DFT results

Within r2SCAN+rVV10, NiRbAsF$_{6}$ (P3) is found to have a cell volume per atom of 16 Å3/atom. In$_{4}$NP$_{3}$ (Pmm2) was studied in DFT-r2SCAN, where its cell volume per atom equals 23 Å3/atom. Within DFT-HSE06, Lu$_{2}$Ba$_{3}$O$_{7}$ (I4/mmm) (under 6 GPa) is found to have a cell volume per atom of 16 Å3/atom. Experiment gives Mg2Si (Fm-3m) a volume of 21.22 Å³/atom (diffraction). Within DFT-HSE06, antifluorite Mg$_{2}$Si is found to have a cell volume per atom of 21 Å3/atom. Within rev-vdW-DF2, VSn2S3Se3 (R3) is found to have a cell volume per atom of 24 Å3/atom. CdPtBa (Cmcm) was studied in PET-MAD-S 1.6 (machine-learned potential), where its cell volume per atom equals 28 Å3/atom. Experiment gives unstrained TiS2 (P-3m1) a volume of 19.14 Å³/atom (diffraction). Within GFN1-xTB (tight binding), 1T-TiS$_{2}$ (uniaxial strain ε = -2% along [11$\bar{2}$0]) (remark: doubtful: it relaxed to a cell whose proportions differ from the given one's by over 8%) is found to have a cell volume per atom of 17 Å3/atom. Within DFT-r2SCAN, CaPbZr2O6 (Imm2) is found to have a cell volume per atom of 14 Å3/atom. NiAs-type BaO was studied in DFT-r2SCAN, where its cell volume per atom equals 21 Å3/atom. In experiments on MoZnO4 (P-1), the volume is 14.27 Å³/atom (diffraction). Within rVV10, MoZnO$_{4}$ (I4$_{1}$/a) is found to have a cell volume per atom of 12 Å3/atom. Al$_{2}$Ga$_{2}$InP$_{5}$ (Imm2) was studied in PET-MAD-S 1.6 (machine-learned potential), where its cell volume per atom equals 21 Å3/atom. Within r2SCAN-L, Sc2RhPt (P4/mmm) is found to have a cell volume per atom of 17 Å3/atom. GaIn$_{2}$BSb$_{2}$As$_{2}$ (Pmm2) was studied in HISS, where its cell volume per atom equals 25 Å3/atom. F (P6$_{3}$/m) (under 4 GPa) was studied in DFT (LDA), where its cell volume per atom equals 10 Å3/atom. V$_{2}$Mo$_{4}$C$_{3}$ (P31m) was studied in DFT-r2SCAN, where its cell volume per atom equals 12 Å3/atom. Within DFT (LDA), AlGaP$_{2}$ (P2$_{1}$/m) is found to have a cell volume per atom of 20 Å3/atom. SnTi$_{4}$GeAs$_{2}$Te$_{4}$ (I$\bar{4}$2m) was studied in rVV10, where its cell volume per atom equals 21 Å3/atom. Within DFT (LDA), TiZrN$_{2}$ (P$\bar{3}$m1) is found to have a cell volume per atom of 10 Å3/atom. Measurements on unstrained ZnWO4 (P2/c) find a volume of 11.03 Å³/atom (diffraction). Within DFT-r2SCAN, ZnWO4 (P2/c) (+2.4% uniaxial strain along [001]) is found to have a cell volume per atom of 11 Å3/atom. ZnInAsTe (R3m) was studied in HISS, where its cell volume per atom equals 28 Å3/atom. Within optB86b-vdW, B27 TiSi ((001) biaxial strain, ε = -0.5%) is found to have a cell volume per atom of 15 Å3/atom. AuMoZrHf (P4mm) was studied in DFT-r2SCAN, where its cell volume per atom equals 19 Å3/atom. Within HSEsol, Ta2NbVN4 (Pmm2) is found to have a cell volume per atom of 10 Å3/atom. Ga$_{2}$InP$_{2}$Sb (Cm) was studied in DFT-r2SCAN, where its cell volume per atom equals 25 Å3/atom. Cu2Al2SO3 (Pm) was studied in DFT-r2SCAN, where its cell volume per atom equals 11 Å3/atom. Ti6Al2C (P-62m) was studied in DFT-r2SCAN, where its cell volume per atom equals 15 Å3/atom. InSnRbBr$_{4}$Cl$_{2}$ (C2) ((001) biaxial strain, ε = -2.4%) was studied in r2SCAN+D3(BJ), where its cell volume per atom equals 36 Å3/atom. BaSb$_{2}$As$_{2}$O$_{11}$ (R$\bar{3}$m) was studied in DFT (LDA), where its cell volume per atom equals 15 Å3/atom. Within DFT-r2SCAN, Zr5Ru3 (P4/mmm) (-0.75% uniaxial strain along [110]) is found to have a cell volume per atom of 19 Å3/atom. In the lab, PbAs2S4 (Pnma) shows a volume of 23.16 Å³/atom (diffraction). PbAs$_{2}$S$_{4}$ (R$\bar{3}$m) was studied in rev-vdW-DF2, where its cell volume per atom equals 22 Å3/atom. Au$_{5}$Os (Cmmm) was studied in DFT-r2SCAN, where its cell volume per atom equals 17 Å3/atom. Within WC, AlHCl (I4/mmm) is found to have a cell volume per atom of 22 Å3/atom.